DFT results

We ran HSE06 on rhombohedral Li4SrAs2 in R-3m, No. 166 and found that its computed direct band gap is 2.12 eV.
When monoclinic K2Cd2O3 in P21/c, No. 14 is calculated with HSE06, the computed direct band gap is 1.93 eV, the crystallographic density Dx is 4.53 g/cm^3 and the signed distance to the hull of all other phases (positive above) is -17 meV per atom.
Experiment gives GaSeI (phase not stated) a density of 4.23 g/cm³. When GaSeI in Pmn21 is calculated with HSE06+D3, the computed direct band gap is 2.08 eV, the crystallographic density Dx is 5.18 g/cm^3 and the signed distance to the hull of all other phases (positive above) is -17 meV per atom.
In experiments on KVO3 (Pbcm), the band gap is 3.1 eV (powder, 295 K, diffuse reflectance). When tetragonal KVO3 in P4mm, No. 99 is calculated with HSE06, the computed direct band gap is 2.20 eV.